Computed values

Within Boltzmann equation in r2SCAN+rVV10, Te4O9 (R-3) is found to have a wave-like tunneling fraction of the lattice thermal conductivity at 300 K from the Boltzmann transport equation with r2SCAN of 12.00 %, a κL,max/κL,min (r2SCAN+vdW, 300 K) of 2.79, a lowest principal lattice thermal conductivity at 300 K from the phonon Boltzmann equation with r2SCAN force constants of 1.30 W/(m K), a mode-averaged phonon linewidth normalized by frequency at 300 K in r2SCAN with van der Waals corrections of 2.0 % and a directionally averaged lattice thermal conductivity κL at 300 K from the r2SCAN phonon BTE of 2.84 W/(m K). Within Boltzmann equation in r2SCAN, the strontium calcium tungsten oxide Sr2CaWO6 (P21/c) is found to have a wave-like tunneling fraction of the lattice thermal conductivity at 300 K from the Boltzmann transport equation with r2SCAN of 15.03 %, a κL,max/κL,min at 300 K (r2SCAN, BTE) of 1.19, a lowest principal lattice thermal conductivity at 300 K from the phonon Boltzmann equation with r2SCAN force constants of 2.48 W/(m K), a r2SCAN average phonon linewidth-to-frequency ratio at 300 K of 3.4 % and an avg. lattice thermal conductivity (LTC) at 300 K with the r2SCAN meta-GGA of 2.69 W/(m K). Within Boltzmann equation in r2SCAN, the cesium yttrium mercury selenide CsYHgSe3 (Cmcm) is found to have a wave-like tunneling fraction of the lattice thermal conductivity at 300 K from the Boltzmann transport equation with r2SCAN of 11.43 %, a r2SCAN anisotropy ratio (max/min) of the lattice thermal conductivity κL at 300 K of 3.53, a lowest directional κL at 300 K (r2SCAN) of 0.37 W/(m K), a r2SCAN average phonon linewidth-to-frequency ratio at 300 K of 3.8 % and a directionally averaged lattice thermal conductivity κL at 300 K from the r2SCAN phonon BTE of 0.85 W/(m K). Within Boltzmann equation in r2SCAN, the lanthanum tin oxide La2SnO5 (P21/c) is found to have a wave-like tunneling fraction of the lattice thermal conductivity at 300 K from the Boltzmann transport equation with r2SCAN of 17.79 %, a κL,max/κL,min at 300 K (r2SCAN, BTE) of 1.48, a lowest principal lattice thermal conductivity at 300 K from the phonon Boltzmann equation with r2SCAN force constants of 2.18 W/(m K), an average frequency-normalised phonon linewidth at 300 K (Boltzmann transport, r2SCAN) of 2.74 % and an avg. lattice thermal conductivity (LTC) at 300 K with the r2SCAN meta-GGA of 2.72 W/(m K). Within Boltzmann equation in r2SCAN+rVV10, rhombohedral Al4C3 (R-3m) is found to have a wave-like tunneling fraction of the lattice thermal conductivity at 300 K from the Boltzmann transport equation with r2SCAN of 1.16 %, a κL,max/κL,min at 300 K (r2SCAN, BTE) of 1.02, a lowest principal lattice thermal conductivity at 300 K from the phonon Boltzmann equation with r2SCAN force constants of 28.79 W/(m K), an average frequency-normalised phonon linewidth at 300 K (Boltzmann transport, r2SCAN) of 1.17 % and an average lattice thermal conductivity at 300 K (r2SCAN+rVV10) of 29.3 W/(m K). ordered MoTe0.5Se1.5 (P3m1) was studied in Boltzmann equation in r2SCAN+rVV10 (remark: relaxed again to a volume 10% larger than its try's), where its wave-like tunneling fraction of the lattice thermal conductivity at 300 K from the Boltzmann transport equation with r2SCAN equals 0.16 %, its κL,max/κL,min at 300 K (r2SCAN, BTE) equals 22.11, its smallest principal value of the lattice thermal conductivity tensor at 300 K from r²SCAN with van der Waals interactions equals 1.74 W/(m K), its mode-averaged phonon linewidth normalized by frequency at 300 K in r2SCAN with van der Waals corrections equals 0.3 % and its directionally averaged lattice thermal conductivity κL at 300 K from the r2SCAN phonon BTE equals 26.28 W/(m K). Within Boltzmann equation in r2SCAN, InGaO2 (R-3m) is found to have a wave-like tunneling fraction of the lattice thermal conductivity at 300 K from the Boltzmann transport equation with r2SCAN of 0.84 % and an average frequency-normalised phonon linewidth at 300 K (Boltzmann transport, r2SCAN) of 1.75 %. Within Boltzmann equation in r2SCAN, ordered MgTe0.5Se0.5 (R3m) is found to have a wave-like tunneling fraction of the lattice thermal conductivity at 300 K from the Boltzmann transport equation with r2SCAN of 0.46 %, a κL,max/κL,min at 300 K (r2SCAN, BTE) of 1.24, a lowest principal lattice thermal conductivity at 300 K from the phonon Boltzmann equation with r2SCAN force constants of 11.33 W/(m K), an average frequency-normalised phonon linewidth at 300 K (Boltzmann transport, r2SCAN) of 0.83 % and an avg. lattice thermal conductivity (LTC) at 300 K with the r2SCAN meta-GGA of 13.2 W/(m K). the lithium mercury vanadium oxide LiHgVO4 (P-421m) was studied in Boltzmann equation in r2SCAN+rVV10, where its wave-like tunneling fraction of the lattice thermal conductivity at 300 K from the Boltzmann transport equation with r2SCAN equals 14.39 %, its κL,max/κL,min (r2SCAN+vdW, 300 K) equals 3.48, its lowest principal lattice thermal conductivity at 300 K from the phonon Boltzmann equation with r2SCAN force constants equals 1.04 W/(m K), its mode-averaged phonon linewidth normalized by frequency at 300 K in r2SCAN with van der Waals corrections equals 3.5 % and its directionally averaged lattice thermal conductivity κL at 300 K from the r2SCAN phonon BTE equals 2.77 W/(m K). Within Boltzmann equation in r2SCAN, monoclinic AlNbO4 (C2/m) is found to have a wave-like tunneling fraction of the lattice thermal conductivity at 300 K from the Boltzmann transport equation with r2SCAN of 2.35 %, a κL,max/κL,min at 300 K (r2SCAN, BTE) of 1.44, a lowest directional κL at 300 K (r2SCAN) of 14.7 W/(m K), an average frequency-normalised phonon linewidth at 300 K (Boltzmann transport, r2SCAN) of 1.32 % and a directionally averaged lattice thermal conductivity κL at 300 K from the r2SCAN phonon BTE of 17.06 W/(m K). In the lab, it shows a thermal conductivity of 2 W/(m K) (polycrystal, 90.6% dense, 298 K, laser flash with DSC heat capacity). Within Boltzmann equation in r2SCAN+rVV10, gallium antimonide (GaSb) is found to have a wave-like tunneling fraction of the lattice thermal conductivity at 300 K from the Boltzmann transport equation with r2SCAN of 0.43 %, a κL,max/κL,min at 300 K (r2SCAN, BTE) of 1.00, a lowest principal lattice thermal conductivity at 300 K from the phonon Boltzmann equation with r2SCAN force constants of 37.70 W/(m K), an average frequency-normalised phonon linewidth at 300 K (Boltzmann transport, r2SCAN) of 0.48 % and an average lattice thermal conductivity at 300 K (r2SCAN+rVV10) of 37.7 W/(m K). In the lab, it shows a thermal conductivity of 32 W/(m K). the lithium copper indium telluride LiCuIn2Te4 (I-4) was studied in Boltzmann equation in r2SCAN+rVV10, where its wave-like tunneling fraction of the lattice thermal conductivity at 300 K from the Boltzmann transport equation with r2SCAN equals 1.00 %, its κL,max/κL,min at 300 K (r2SCAN, BTE) equals 1.00, its lowest principal lattice thermal conductivity at 300 K from the phonon Boltzmann equation with r2SCAN force constants equals 5.45 W/(m K), its average frequency-normalised phonon linewidth at 300 K (Boltzmann transport, r2SCAN) equals 1.65 % and its directionally averaged lattice thermal conductivity κL at 300 K from the r2SCAN phonon BTE equals 5.46 W/(m K). Ba3Cd2P4 (C2/m) was studied in Boltzmann equation in r2SCAN+rVV10, where its wave-like tunneling fraction of the lattice thermal conductivity at 300 K from the Boltzmann transport equation with r2SCAN equals 4.33 % and its average frequency-normalised phonon linewidth at 300 K (Boltzmann transport, r2SCAN) equals 2.15 %. cadmium telluride (CdTe) was studied in Boltzmann equation in r2SCAN+rVV10, where its wave-like tunneling fraction of the lattice thermal conductivity at 300 K from the Boltzmann transport equation with r2SCAN equals 1.63 %, its κL,max/κL,min at 300 K (r2SCAN, BTE) equals 1.00, its lowest principal lattice thermal conductivity at 300 K from the phonon Boltzmann equation with r2SCAN force constants equals 5.52 W/(m K), its average frequency-normalised phonon linewidth at 300 K (Boltzmann transport, r2SCAN) equals 2.69 % and its average lattice thermal conductivity at 300 K (r2SCAN+rVV10) equals 5.52 W/(m K). In the lab, it shows a thermal conductivity of 0.06 W/(cm K) (300 K). Within Boltzmann equation in r2SCAN, scheelite-type potassium pertechnetate is found to have a wave-like tunneling fraction of the lattice thermal conductivity at 300 K from the Boltzmann transport equation with r2SCAN of 24.85 %, a κL,max/κL,min at 300 K (r2SCAN, BTE) of 1.02, a lowest principal lattice thermal conductivity at 300 K from the phonon Boltzmann equation with r2SCAN force constants of 0.89 W/(m K), an average frequency-normalised phonon linewidth at 300 K (Boltzmann transport, r2SCAN) of 6.38 % and an avg. lattice thermal conductivity (LTC) at 300 K with the r2SCAN meta-GGA of 0.905 W/(m K). Within Boltzmann equation in r2SCAN, Mg2PN3 (Cmc21) is found to have a wave-like tunneling fraction of the lattice thermal conductivity at 300 K from the Boltzmann transport equation with r2SCAN of 1.50 %, a κL,max/κL,min at 300 K (r2SCAN, BTE) of 1.38, a lowest principal lattice thermal conductivity at 300 K from the phonon Boltzmann equation with r2SCAN force constants of 22.15 W/(m K), an average frequency-normalised phonon linewidth at 300 K (Boltzmann transport, r2SCAN) of 0.90 % and an avg. lattice thermal conductivity (LTC) at 300 K with the r2SCAN meta-GGA of 26.99 W/(m K).